Simulation summary

| formula | symmetry | system | functional | remark | result | observed |
|---|---|---|---|---|---|---|
| HfTiSi4 | Amm2, #38 | - | PBEsol | - | lattice parameter a 3.597 Å; lattice parameter b 3.582 Å; c lattice constant 13.89 Å; density 6.283 g/cm³; mean nearest-neighbour distance 2.520 Å; separation of the closest pair of atoms 2.400 Å | - |
| Al2GaB3P6 | Cm, #8 | - | LDA | - | hole effective mass mh* harmonically averaged over directions 0.316 m₀ | - |
| Cd2Hg3Se2Te3 | Imm2 | (100) surface, 6.8 Å film | PBE | - | electron affinity (EA) 3.95 eV | - |
| Sr6AlGaN6 | P-6, #174 | Si dopant on a N site (next to 1 Ga), 1 out of 12 | r2SCAN+D3(BJ)-ATM | - | cell spin magnetic moment 1 Bohr magnetons; maximum site-projected spin moment 0.198 Bohr magnetons | - |
| tetragonal WSi2 | I4/mmm, #139 | (001) surface plane, d_slab = 3.9 Å | optB88-vdW | - | N(E) within ~0.2 eV of EF 1.085 states/eV per atom | - |
| TiNi2Al3 | P-3m1 | neutral Al-on-Ni antisite, 24-atom cell | RPBE | - | N(E) within ~0.4 eV of EF 0.690 states/eV per atom | - |
| MnCoP | Pnma, #62 | (010) surface plane, d_slab = 6.8 Å | PW91 | - | magnetic moment per atom 0.95 Bohr magnetons per atom | - |
| TiWCN | P3m1, #156 | (11-20) surface plane, d_slab = 5.7 Å | PBEsol | - | N(E) within ~0.2 eV of EF 0.653 states/eV per atom | - |
| LaYAl2O6 | R32, #155 | neutral Y-on-La antisite defect, calculated in a cell of 40 atoms | PBEsol | - | calculated width of the largest electronic gap close to EF 4.687 eV; calculated highest occupied to lowest unoccupied eigenvalue gap 4.687 eV | - |
| Ge2SSe | P21/m, #11 | 2D slab, 1-layer | PBE | - | calculated Eg 1.29 eV | bulk Ge2SSe (alloy, Pnma): band gap = 1.28 eV (optical absorption) |
| MnSb | - | slab model of the (11-20) surface, about 8 Å thick, with nickel in place of the outermost manganese | PBEsol | - | magnetic moment per atom 0.57 Bohr magnetons per atom | - |
| CoNiSi4 | R-3m, #166 | neutral Ni self-interstitial, 24-atom supercell, elemental reference states | PET-OMat-S (machine-learned potential) | - | energy of formation 0.27 eV | - |
| WMoSi4 | Cmmm, #65 | (010) surface plane, d_slab = 11.8 Å | PBEsol | doubtful: it includes the strain energy of another functional's geometry | surface energy γ 2.79 J/m² | - |
| PbSiGe2 | P3m1 | (11-20) surface, 10.6 Å film | LDA | - | work function 4.45 eV | - |
| Be2Co4GaGe | R-3m, #166 | (11-20) surface plane, d_slab = 7.7 Å | PET-OMat-S (machine-learned potential) | - | surface energy γ 1.97 J/m² | - |
| Ni3Fe | I4/mmm | (100) surface, 7.0 Å film | PBEsol | - | surface energy γ 2.73 J/m² | - |
| InAlAsSb | P3m1 | (11-20) surface, 10.8 Å film | HSEsol | - | calculated Eg 1.52 eV | - |
| ScSnSe2I | I-4m2, #119 | (100) surface plane, d_slab = 9.0 Å | PBE | - | mean nearest-neighbour distance 2.666 Å; film thickness measured between the outermost atomic centers 7.257 Å; separation of the closest pair of atoms 2.518 Å | - |
| WMoTe4 | P-6m2, #187 | Sb dopant on a Te site (next to 3 Mo), 1 out of 16 | LDA | doubtful: it includes the strain energy of another functional's geometry | substitution energy 1.12 eV | - |
| PtNiS2 | R3m, #160 | 2D slab, 1-layer | PBE | doubtful: it includes the strain energy of another functional's geometry | enthalpy of formation -0.20 eV per atom | - |
| Mg2Cd6S3Se5 | Cm, #8 | - | r²SCAN | - | hole effective mass mh* harmonically averaged over directions 0.417 m₀ | - |
| HfTiO4 | Pmc21, #26 | - | PBEsol | - | enthalpy of formation -3.20 eV per atom | HfTiO4 (orthorhombic alpha-PbO2 type, disordered, Pbcn): formation enthalpy = -2034 kJ/mol, or -3.513 eV/atom (powder, 298 K, oxide-melt solution calorimetry with tabulated oxide enthalpies) |
| Sn3SiGeC3 | R3m, #160 | - | PBE | - | density 5.852 g/cm³; mean nearest-neighbour distance 2.111 Å; lattice parameter a 7.267 Å; c lattice constant 9.175 Å; mean nearest-neighbour (NN) distance of germanium for a coordination number of 4 2.441 Å; mean nearest-neighbour (NN) distance of carbon for a coordination number of 4 2.199 Å | - |
| ZnSnO3 | C2/m, #12 | - | MACE-MPA-0 (machine-learned potential) | without LO-TO splitting | top zone-centre optical mode 630 cm⁻¹ | - |
| Ta2Mo2SSe7 | P3m1 | neutral Ta vacancy (next to 3 S and 3 Se), 36-atom cell | PBEsol | - | N(E) within ~0.4 eV of EF 0.281 states/eV per atom | - |
| TaAs | I41md, #109 | - | rSCAN | - | calculated Eg 0.00 eV | - |
| Sr2H3I | P-3m1 | (11-20) surface, 8.5 Å film | r²SCAN | - | electron affinity (EA) 0.99 eV | - |
| Ruddlesden–Popper Sr3Ti2O7 | - | neutral vacancy on the Ti sublattice, 24-atom supercell, elemental reference states | PBEsol | doubtful: it includes the strain energy of another functional's geometry | energy of formation 15.17 eV | - |
| Co4HfZrSi4 | P4/mmm, #123 | Al dopant on a Co site, 12.5% Al doping | PW91 | - | N(E) within ~0.4 eV of EF 0.548 states/eV per atom | - |
| Ruddlesden–Popper KLaTiO4 | - | (100) surface plane, d_slab = 5.7 Å | LDA | - | electron affinity (EA) 2.28 eV | - |
| Ti2CN | C2/m, #12 | O dopant on a N site, 25% O doping | PBEsol | - | N(E) within ~0.4 eV of EF 0.353 states/eV per atom | - |
| SnGeO4 | P-421m, #113 | (001) surface plane, d_slab = 6.1 Å | AM05 | - | ionization energy 7.67 eV | - |